DFT results

Compound & Space group & Case & Theory & Remark & Result & expt. \\
\hline
GeSe$_2$ & - & 2D sheet & PET-OMat-S (machine-learned potential) & - & average in-plane Young's modulus of the sheet 52.89 N/m & - \\
trigonal CdZn$_7$S$_8$ & P3m1 & - & DFT-r2SCAN & - & static dielectric constant ε$_0$ 8.7 & - \\
orthorhombic InNa$_3$O$_2$ & Pmmm & - & DFT-PBE & - & theoretical density 3.321 g/cm3; average nearest-neighbor distance ⟨d$_{NN}$⟩ 2.288 Å; a-axis lattice constant 3.449 Å; b-axis length 4.470 Å; c lattice constant 6.998 Å; average nearest-neighbor distance at the 2-coordinate Na site 2.341 Å & - \\
hexagonal Ba$_2$CuTe$_3$ & P$\bar{6}$ & - & PET-OMat-S (machine-learned potential) & without LO-TO splitting & highest phonon wavenumber at q = 0 (without LO–TO splitting) 214 1/cm & - \\
AuScO2 & P63/mmc & - & DFT-PBEsol & doubtful & electron effective mass m* 0.62 m_0 & - \\
rhombohedral Sn$_3$SiO$_8$ & R$\bar{3}$ & on the lattice of Sn3GeO8 & DFT-r2SCAN & - & calculated minimum direct energy gap 1.215 eV & - \\
orthorhombic Ge$_3$SiO$_8$ & Pmmm & - & MACE-MPA-0 (machine-learned potential) & - & configurational energy (Immm ordering taken as zero) 10.71 meV/atom & - \\
BiCl3 & - & sheet & HSE06@PBE & - & calculated minimum direct energy gap 4.347 eV & - \\
monoclinic AuSbV$_2$O$_7$ & C2 & -1.5% biaxial strain in the (001) plane & DFT-PBEsol & - & mean atomic volume 14.5 A^3/atom & - \\
rhombohedral InGa$_3$O$_6$ & R$\bar{3}$ & R-3 order with 12% unlike pairs & DFT (LDA) & doubtful: it includes the strain energy of another functional's geometry & configurational energy (R3 ordering taken as zero) 3.122 meV/atom & - \\
cubic La$_2$MnTiS$_6$ & Fm$\bar{3}$m & - & DFT-r2SCAN & doubtful & mean atomic volume 21.2 A^3/atom & - \\
tetragonal MgHg$_4$S$_5$ & I$\bar{4}$m2 & - & B3LYP & - & calculated band gap E$_g$ 1.23 eV & - \\
orthorhombic SiO$_2$ & Ama2 & +1% biaxial strain in the (100) plane & HSE06@PBE & - & calculated band gap E$_g$ 7.44 eV & unstrained SiO2 (amorphous, fused silica): band gap 9.0 eV (298 K) \\
hexagonal CoNi$_4$Pd$_5$ & P$\bar{6}$m2 & - & PET-OMat-S (machine-learned potential) & - & K$_0$ 177 GPa & - \\
monoclinic In$_7$P$_5$As$_2$ & C2 & C2 order with 52% unlike pairs & DFT-PBE & doubtful: it includes the strain energy of another functional's geometry & configurational energy relative to the ordered C2 structure containing 48% unlike pairs -0.398 meV/atom & - \\
rhombohedral InTe & R3m & - & DFT (LDA) & - & mean atomic volume 34.2 A^3/atom & InTe (Fm-3m): volume 29.22 Å³/atom (diffraction) \\